PBE gives cubic SrTiO3 (-0.8% axial strain in the [111] direction) a volume of 12.1 Å^3/atom. Experiment gives unstrained SrTiO3 (Pm-3m) a volume of 11.91 Å³/atom (diffraction).